{"compound": "WSi3C4", "space_group": "Amm2", "system": "biaxially strained by -4.5% in the (001) plane", "method": "HSE06", "volume [Å³/atom]": 10}
{"compound": "HfMoB2", "space_group": "Amm2", "method": "HSE03", "volume [Å³/atom]": 11}
{"compound": "Ge2TeS2", "space_group": "Cc", "method": "HSE06", "volume [Å³/atom]": 36}
{"compound": "Cd4SSe3", "space_group": "R3m", "method": "Stillinger-Weber (force field)", "volume [Å³/atom]": 27}
{"compound": "AlGaIn3As5", "space_group": "Cm", "method": "B3LYP", "volume [Å³/atom]": 27}
{"compound": "HfIn2Al", "space_group": "I-4m2", "method": "LAK", "volume [Å³/atom]": 21}
{"compound": "InZnLaMg", "space_group": "F-43m", "method": "MS-PBEl", "volume [Å³/atom]": 25}
{"compound": "Ti3Pt", "space_group": "Pm-3n", "system": "at 1.5 GPa", "method": "mBEEF", "volume [Å³/atom]": 15, "expt.": "Ti3Pt (Pm-3n) at ambient pressure: volume = 15.91 Å³/atom (diffraction)"}
{"compound": "Zr2CSn MAX phase", "method": "SevenNet-0 (machine-learned potential)", "volume [Å³/atom]": 18}
{"compound": "SnTaTi2", "space_group": "P4/mmm", "method": "r2SCAN", "volume [Å³/atom]": 18}
{"compound": "In2Al2PSb3", "space_group": "R3m", "system": "-3% biaxial strain in the (0001) plane", "method": "AM05", "volume [Å³/atom]": 29}
{"compound": "α-As2Te3", "system": "biaxially strained by +1% in the (001) plane", "method": "r2SCAN+D3(BJ)", "volume [Å³/atom]": 29, "expt.": "unstrained As2Te3 (C2/m): volume = 28.47 Å³/atom (diffraction)"}
{"compound": "ZnAuNi2", "space_group": "C2/m", "method": "HISS", "remark": "doubtful", "volume [Å³/atom]": 14}
{"compound": "SrAgO2", "space_group": "P4/mmm", "method": "HSE06", "volume [Å³/atom]": 15}
{"compound": "VPtAl2", "space_group": "P4/mmm", "method": "PET-MAD-S 1.6 (machine-learned potential)", "volume [Å³/atom]": 14}
{"compound": "V3IrPt2", "space_group": "C2/m", "method": "HSE06", "volume [Å³/atom]": 14}
{"compound": "In4Cu2SbPTe4", "space_group": "C222", "method": "HSE06", "volume [Å³/atom]": 30}
{"compound": "CdK2O2", "space_group": "I4/mmm", "method": "PBEsol+D3", "volume [Å³/atom]": 20, "expt.": "CdK2O2 (Pbcn): volume = 19.20 Å³/atom (diffraction)"}
{"compound": "A15 PdV3", "method": "SCAN", "volume [Å³/atom]": 13, "expt.": "volume = 13.96 Å³/atom (diffraction)"}
{"compound": "GaAgSe2", "space_group": "P42/m", "method": "r2SCAN", "volume [Å³/atom]": 31, "expt.": "GaAgSe2 (I-42d): volume = 24.42 Å³/atom (diffraction)"}
{"compound": "ScTiFe4", "space_group": "F-43m", "method": "r2SCAN", "remark": "doubtful", "volume [Å³/atom]": 14}
{"compound": "YLiS2", "space_group": "I41/amd", "system": "biaxially strained by -0.8% in the (001) plane", "method": "PBEsol", "volume [Å³/atom]": 20}
{"compound": "Ga3In3PAs5", "space_group": "Pmm2", "method": "HISS+SOC", "volume [Å³/atom]": 25}
{"compound": "pseudobrookite-type TiAl2O5", "system": "uniaxial [001] strain of +2%", "method": "vdW-DF3-opt2", "volume [Å³/atom]": 10}